[DFT-PBEsol] Cd4SnTe5 (space group Imm2): formation enthalpy = -0.28 eV atom⁻¹
[DFT-PBEsol] MgZnO2 (space group P-4m2), -4.5% biaxial strain in the (001) plane: average volume per atom = 11.5 Å³/atom
[DFT-PBEsol] CeIrSi3 (space group I4mm) (remark: without LO-TO splitting): highest Γ-point phonon frequency = 413 1/cm
[DFT-HSE06] TaNbNi4Al6 (space group I4/mmm): density of states within about 0.4 eV of the Fermi energy = 0.290 states/eV per atom
[DFT-r2SCAN] In2Al2N3As (space group Cmm2), at 4.5 GPa: average volume per atom = 14.9 Å³/atom
[DFT (LDA)] HfTi2SiC4 (space group P3m1), +1.6% biaxial strain in the (0001) plane, other dimensions held: ΔE vs. the undeformed cell = 7.540 meV/atom, mean in-plane normal stress in the tension-positive convention = 6.426 GPa
[DFT-r2SCAN] Sr2In2O5 (space group I-42m), on the lattice of Ba2In2O5: calculated direct band gap = 2.013 eV
[DFT-HSE06] Lu8Si5C (space group I-4), on the lattice of Sc8Si5C: density of states within about 0.4 eV of the Fermi energy = 0.229 states/eV per atom
[DD-RSH-CAM] Cs3TaS4 (space group I-43m), on the lattice of Tl3TaS4: calculated energy gap = 4.50 eV
[DFT (LDA)] CaCuB (space group P-6m2): formation enthalpy = 0.11 eV atom⁻¹
[TM] NbRu (space group Pmmn): average volume per atom = 15.8 Å³/atom [measured: NbRu (P4/mmm): volume = 15.88 Å³/atom (diffraction)]
[DFT-PBEsol] Mg2PbS3 (space group P-3m1): bulk modulus B_0 = 71 GPa